DFT results

With r²SCAN, we obtain for Sr-122 (101) (space group I4/mmm) (3.8 Å film) (remark: doubtful: it includes the strain energy of another functional's geometry) a surface formation energy of 1.2 J m⁻².

Calculations on wurtzite SiGe (10-10) (space group P6_3mc) (16.9 Å film, hydrogen-capped) with r²SCAN yield an electron affinity χ of 3.6 eV.

Calculations on thortveitite-type magnesium pyroarsenate (space group C2/m) with r2SCAN+D3(BJ) yield a theoretical largest eigenvalue gap in the neighborhood of the Fermi level of 3.876 eV and a theoretical E_gap (HOMO-LUMO) of 3.876 eV.

Calculations on calcium hexaboride (110) (space group Pm-3m) (14.6 Å film) with PBEsol yield a surface formation energy of 3.1 J m⁻².

Calculations on Al substituting for Fe (next to 6 Fe and 5 Ge) in Fe3Ge2 (space group P-6m2) (5.56% Al) with PBEsol yield a density of electronic states g(E) within roughly 0.4 eV on either side of the Fermi level of 0.806 states/eV per atom, a spin polarisation near the Fermi level of -32.72 %, a net spin magnetization integrated over the cell of 27.79 μ_B and a maximum local spin moment of 2.022 μ_B.

With PBE, we obtain for the point defect Cd_Al in yttrium orthoaluminate (space group R-3c) (12.5% Cd) a theoretical largest eigenvalue gap in the neighborhood of the Fermi level of 4.533 eV and a theoretical E_gap (HOMO-LUMO) of 0.000 eV.

With PBEsol, we obtain for the (110) surface of CuTlSe2 (space group I-42d) (6.2 Å film) a theoretical smallest valence-to-conduction band gap at the same k-point of 0.238 eV.

Calculations on the In-Ga-Bi compound InGaBi2 (space group P4_2/nmc) with PBE (remark: doubtful) yield a density of electronic states g(E) within roughly 0.2 eV on either side of the Fermi level of 0.263 states/eV per atom.

With PBEsol, we obtain for the point defect Ga_Si in GeSiO4 (space group Cmmm) (under +1% of biaxial strain in the (001) plane ({001} on the underlying tetragonal axes), 1 in 4) an a of 6.145 Å, a lattice constant b of 6.202 Å, a cell parameter along the c axis of 2.820 Å, an average bond length at the dopant site (6 nearest neighbors) of 1.940 Å and a lattice volume change on a per-atom basis of 1.962 %.

With r2SCAN+rVV10, we obtain for the point defect V_O^× (site 1 of 2) in ScAl3O6 (scandium aluminum oxide) (space group R3) (40-atom cell, from the pure elements) a ΔEf of 7.4 eV.

With PBEsol, we obtain for L10 CoNi (110) (8.6 Å film) an electron work function of 4.9 eV.

As measured, GeO2 (P42/mnm) has a band gap of 4.68 eV (rutile, 10 K, optical absorption). Calculations on rutile germania (space group P4_2/mnm) with HSE06 yield a theoretical smallest valence-to-conduction band gap at the same k-point of 3.031 eV.

With LDA, we obtain for the point defect Hg_Ga in In3GaO6 (indium gallium oxide) (space group R3) (1 in 4) a net spin magnetization integrated over the cell of 0.999 μ_B and a maximum local spin moment of 0.182 μ_B.

Calculations on Sc2AlGaSiO8 (space group Cm) with PBE (remark: doubtful: it includes the strain energy of another functional's geometry) yield a ΔEf of -2.8 eV/atom.

With HSE06@PBE, we obtain for the (001) surface of LuTaO4 (space group P2/c) (5.2 Å film) a theoretical smallest valence-to-conduction band gap at the same k-point of 5.039 eV.

In experiments on AlSb (cubic, F-43m), the electron affinity is 3.6 eV. Calculations on wurtzite aluminum antimonide (10-10) (15.1 Å film) with HSE06@PBE yield an electron affinity χ of 3.6 eV.